DFT results

formula & symmetry & case & method & remark & result & measured \\
\hline
orthorhombic InGaN₂ & Pmn2₁ & - & r2SCAN & doubtful & hole effective mass (harmonic mean over directions) 0.219 mₑ & - \\
monoclinic PtPdIr₂Si₄ & Pm & - & MACE-MPA-0 (machine-learned potential) & - & volume per atom 14.8 Å³/atom & - \\
hexagonal Mg₂InGaO₅ & P6₃/mmc & - & PBE & - & ΔH_f -2.17 eV atom⁻¹ & - \\
orthorhombic KBiHf₂O₆ & Amm2 & 5 GPa & r2SCAN & - & calculated electronic band gap 4.15 eV & - \\
hcp Ag & P63/mmc & - & SCAN & - & density of states within about 0.2 eV of the Fermi energy 0.268 states/eV per atom; mean magnitude of the group velocity on the Fermi surface 14.06 10⁵ m/s & - \\
tetragonal KNi₂Se₂ & I4/mmm & - & PET-MAD-S 1.6 (machine-learned potential) & - & lowest q = 0 optical phonon frequency ν_opt (minus sign if imaginary) -33.94 cm^-1 & - \\
SrS & Fm-3m & on the lattice of SrSe & PBEsol & - & calculated smallest direct gap 3.000 eV & unstrained SrS (NaCl structure, Fm-3m): smallest direct gap = 4.83 eV (2 K, at X) \\
rhombohedral Al₄AsSb₃ & R3m & under biaxial strain of +2% in the (0001) plane & PBE0 & - & calculated electronic band gap 1.51 eV & - \\
orthorhombic VO₂ & Pmc2₁ & 3 GPa & PET-OMat-S (machine-learned potential) & not the ground state; doubtful: it relaxed to a cell whose proportions differ from the given one's by over 8% & volume per atom 11.1 Å³/atom & VO2 (P21/c) at ambient pressure: volume = 9.84 Å³/atom (diffraction) \\
antifluorite Na2S & Fm-3m & +0.8% biaxial strain in the (001) plane & LDA & - & lowest q = 0 optical phonon frequency ν_opt (minus sign if imaginary) 193.1 cm^-1 & - \\
rhombohedral TiVC₂ & R-3m & - & PBE & - & density of states within about 0.2 eV of the Fermi energy 0.427 states/eV per atom; mean magnitude of the group velocity on the Fermi surface 3.982 10⁵ m/s & - \\
orthorhombic Sc₅Mn₂Cd₄ & Pbam & - & PBE & - & maximum spin magnetic moment on a single atom 2.990 Bohr magnetons & - \\
trigonal FeMoPBi & P3m1 & +1.12% [0001]/[1-100] shear strain & PBEsol & - & density of states at the Fermi level 1.015 states/eV per atom; mean magnitude of the group velocity on the Fermi surface 2.215 10⁵ m/s; spin polarization P close to the Fermi level -50.24 %; maximum spin magnetic moment on a single atom 1.292 Bohr magnetons; E_strained − E_unstrained 0.489 meV/atom; τ 0.850 GPa & - \\
cubic Gd₃Pd₂₀As₆ & Fm-3m & - & PBE+U & - & maximum spin magnetic moment on a single atom 6.900 Bohr magnetons & - \\
cubic Cd₄TeS₃ & P-43m & [111] axis strained uniaxially by +2.4% & LDA & - & m_e* 0.06 mₑ & - \\
Cu2InGaO4 & P-3m1 & - & B3LYP & - & calculated smallest direct gap 3.338 eV & - \\
tetragonal Ba₃ZrTi₂Se₉ & P4mm & +2.4% (100) biaxial strain, out-of-plane dimension fixed & PBE & - & density of states within about 0.4 eV of the Fermi energy 0.247 states/eV per atom & - \\
PbHg2ZnTe4 & Pmm2 & +1% biaxial strain in the (001) plane & PBEsol & - & length of lattice vector a 4.572 Å; cell parameter along the b axis 9.820 Å; unit-cell edge length c 6.278 Å; density 6.976 g/cm3; mean NN distance 2.760 Å; minimum first-shell distance around Hg 2.808 Å & - \\
hexagonal BiGaO₃ & P6₃/mmc & - & PBE & - & density 7.776 g/cm3; mean NN distance 2.042 Å; length of lattice vector a 3.638 Å; unit-cell edge length c 12.17 Å; ⟨d_NN⟩ (Bi site, 6-fold coordination) 2.388 Å & - \\
SnSeTe & - & 2D sheet & PBE & without LO-TO splitting & highest optical phonon frequency at Γ 220 cm^-1 & - \\
trigonal Mn₃Co₂Ni & P-3m1 & - & PBE & - & density 7.917 g/cm3; mean NN distance 2.486 Å; length of lattice vector a 4.070 Å; unit-cell edge length c 4.991 Å; ⟨d_NN⟩ (Mn site, 8-fold coordination) 2.494 Å & - \\
W₃MoS₈ & - & 2D sheet & PBE & - & valence band maximum below the vacuum level 5.65 eV & - \\
GeBi2Te4 & - & sheet, +1% biaxial strain in its plane & r2SCAN & - & lowest q = 0 optical phonon frequency ν_opt (minus sign if imaginary) -27.14 cm^-1 & - \\
Ga2BP3 & P3m1 & at 1.5 GPa & r2SCAN & - & length of lattice vector a 3.629 Å; unit-cell edge length c 8.996 Å; density 3.937 g/cm3; mean NN distance 2.153 Å; first-shell ⟨d⟩ at the P site 2.220 Å & - \\